Computed values

compound  symmetry  case  theory  remark  result  expt.
Cu5Ta3O10  C2/m  -  r2SCAN+U  -  density 6.97 g/cm³; energy above competing phases 131 meV/atom  -
Dy2MoO6  P2/c  -  r²SCAN  -  energy of formation -3.2 eV/atom  -
BaBiFeTiO6  Pmc2_1  -  r2SCAN+U, for one domain at 0 K  -  size of the longitudinal piezoelectric coefficient d along c 64.2 pC/N  -
Rb4Pt  Cmcm  -  r2SCAN+rVV10  with spin-orbit coupling  energy above competing phases 82 meV/atom  -
BiGaO3  Cm  -  r²SCAN  -  net moment 0.0 μB/atom  -
Hf3Bi  Pm-3n  -  r2SCAN, with independent particles  -  film's extinction coefficient k at 193 nm 2.36; film's refractive index n at 193 nm 1.73; thickness for an optical density of 3 at 193 nm 45 nm  -
FeCo5Ga4  P4/mmm  -  r²SCAN  -  shear modulus 96 GPa; Young's modulus 246 GPa  -
Na7BiMg2HgTeO12  C2  -  r²SCAN  -  calculated band gap 1.6 eV  -
AlTaO4  I41md  -  r2SCAN with the gap of HSE06, with independent particles  -  film's extinction coefficient k at 193 nm 0.99; film's refractive index n at 193 nm 2.66  -
PbGa2Al3TaO11  P63mc  -  r²SCAN  -  calculated band gap 4.3 eV  -
MgHgO2  R-3m  carriers: electrons  PBEsol, with HSE06's band energies  not converged  electron mobility from full matrix elements, along the best axis 210 cm²/(V s); electron mobility in the basal plane, where the crystal is tetragonal, trigonal or hexagonal 210 cm²/(V s); electron mobility along c 55 cm²/(V s); weighted electron mobility, the mobility times the density-of-states mass to the power 3/2 450 cm²/(V s); momentum relaxation time of electrons 41 fs  -
HgAl2O4  Fd-3m  -  r²SCAN  -  volume 11 Å³/atom  -
HgZnTe2  I-42d  -  r2SCAN+rVV10  -  net moment 0.0 μB/atom  -
Ni5Si3 (31-3)  C2/c  nonmagnetic calculation  r²SCAN  -  work function 4.9 eV  -
Ru2Ir2BeSi2  Pnma  -  PBEsol  -  bulk modulus 285 GPa  -
hexagonal diamond Si (10-13)  P6_3/mmc  -  r²SCAN  -  surface energy 1.6 J/m2  Si (Fd-3m): surface energy 1.24 J/m² (single crystal, solid-vapour)
CaO2  P42/mnm  -  r²SCAN  -  volume 13 Å³/atom  -
Na2HgGeS4  I-42m  -  r²SCAN  -  density 3.69 g/cm³; energy above competing phases 53 meV/atom; cohesive energy 3.05 eV/atom  -
LaGaAlN3  Cc  -  r²SCAN  -  bulk modulus 155 GPa  -
Pd5Au7  C2/m  -  r²SCAN  -  energy of formation -0.1 eV/atom  -
MgHf6N8  Fm-3m  -  r²SCAN  -  bulk modulus 256 GPa  -
MgHgSe2  I-42d  -  r²SCAN  -  density 5.71 g/cm³; energy above competing phases 17 meV/atom; cohesive energy 2.66 eV/atom  -
YThB5  P2_1/c  -  r²SCAN  -  density 6.71 g/cm³; energy above competing phases 26 meV/atom; cohesive energy 6.46 eV/atom; states at Fermi level 0.18 per eV per atom  -
NiBeSi (210)  Pnma  nonmagnetic calculation  PBEsol  -  work function 4.8 eV  -
NaBa2InTe3  R3m  -  HSE06  -  calculated least direct gap 2.18 eV; calculated band gap with spin-orbit coupling 1.67 eV  -
MoS2  R-3m  -  r2SCAN+rVV10  -  volume 18 Å³/atom  MoS2 (R3m): volume 17.73 Å³/atom (diffraction)
WAl  P4/nmm  -  r2SCAN, intrinsic part, bands filled at 300 K  -  spin Hall conductivity in r2SCAN -114 ħ/e S/cm; spin Hall conductivity in r2SCAN with the spin along its own flow 2 ħ/e S/cm  -
Ni2GeSi  P2_1/m  -  r²SCAN  -  resistivity at 300 K of a square wire 8 nm wide in r2SCAN, with any correction for spin-orbit coupling 18.5 μΩ cm; Drude lifetime of the electrons at 300 K in r2SCAN, with any correction for spin-orbit coupling 17.1 fs; phonon-limited resistivity at 77 K by Ziman's formula in r2SCAN, with any correction for spin-orbit coupling 1.36 μΩ cm; plasma energy in r2SCAN, with any correction for spin-orbit coupling 5.27 eV; rise of the phonon-limited resistivity with temperature at 300 K in r2SCAN, with any correction for spin-orbit coupling 0.377 % per K; ratio of the highest to the lowest resistivity by direction 1.17  -
Hf2V3Si  P63/mmc  -  r²SCAN  -  bulk modulus 128 GPa  -
Pb3SbTe2  Immm  -  r2SCAN+rVV10  -  volume 33 Å³/atom  -
Sc3SnB  Pm-3m  -  PBEsol  -  bulk modulus 89 GPa  -
SrTa2O6  C2/m  -  HSE06  -  electronic permittivity 3.43; lowest optical vibration at Γ 106 cm⁻¹; highest vibration at Γ, with the longitudinal shift 904 cm⁻¹  -